{"compound": "iridium tetrafluoride (100)", "space_group": "Fdd2, #43", "system": "9.4 Å slab", "method": "HISS", "calculated E_gap [eV]": 1.06}
{"compound": "Cs₅AuBr₄", "space_group": "I4/mmm, #139", "method": "AM05", "directionally averaged hole effective mass (harmonic mean) [mₑ]": 0.954}
{"compound": "ScNbC₂ (112̄0)", "space_group": "P6₃/mmc, #194", "system": "4.8 Å slab", "method": "r²SCAN", "calculated E_gap [eV]": 0.00}
{"compound": "ordered InAs₀.₂₅Sb₀.₇₅", "space_group": "Pmm2, #25", "method": "r²SCAN", "unit cell dimension a [Å]": 4.558, "unit cell dimension b [Å]": 9.137, "cell length c [Å]": 6.432}
{"compound": "ordered In₀.₂Ga₀.₈As₀.₂Sb₀.₈ (010)", "space_group": "Cm, #8", "system": "8.6 Å slab", "method": "HISS", "remark": "doubtful: it includes the strain energy of another functional's geometry", "surface energy per unit area [J/m²]": 0.55}
{"compound": "MnFe4", "space_group": "R-3m", "system": "Zn substituting for Mn, 1 in 7", "method": "GGA-PBEsol", "substitutional energy [eV]": 0.03}
{"compound": "BaAu₂SnS₄", "space_group": "I222, #23", "method": "r²SCAN", "calculated E_gap [eV]": 1.20}
{"compound": "wolframite-type nickel molybdate", "system": "Ti at the Mo position (TiMo), 1 out of 8", "method": "HSE06", "remark": "not the ground state; doubtful", "calculated widest gap in the density of states around EF [eV]": 1.115, "observed": "undoped NiMoO4 (P2/c): band gap = 1.7 eV (polycrystal, 295 K, optical reflectance edge)"}
{"compound": "Al₂InB₃P₃Sb₃", "space_group": "P31m, #157", "method": "HSE06", "bulk modulus B0 [GPa]": 90}
{"compound": "La₃GeN", "space_group": "C2/m, #12", "system": "neutral vacancy on the La sublattice (VLa) (14-fold site), 30-atom supercell, referenced to the pure elements", "method": "HSE06", "remark": "doubtful: it includes the strain energy of another functional's geometry", "formation energy [eV]": 1.17}
{"compound": "SrCoSi", "space_group": "P4/nmm, #129", "method": "SevenNet-0 (machine-learned potential)", "remark": "doubtful: it relaxed to a cell whose proportions differ from the given one's by over 8%", "bulk modulus B0 [GPa]": 38}
{"compound": "VSn₄S₅Se₅", "space_group": "P3m1, #156", "system": "neutral vacancy on the Sn sublattice (v(Sn)) (site 3 of 4), cell size N_atoms = 45", "method": "HSEsol", "remark": "doubtful: the cells may differ in a second way, such as a distortion that only some of them made, so their differences needn't come from the stated change", "max. atomic spin moment ms [Bohr magnetons]": 1.860}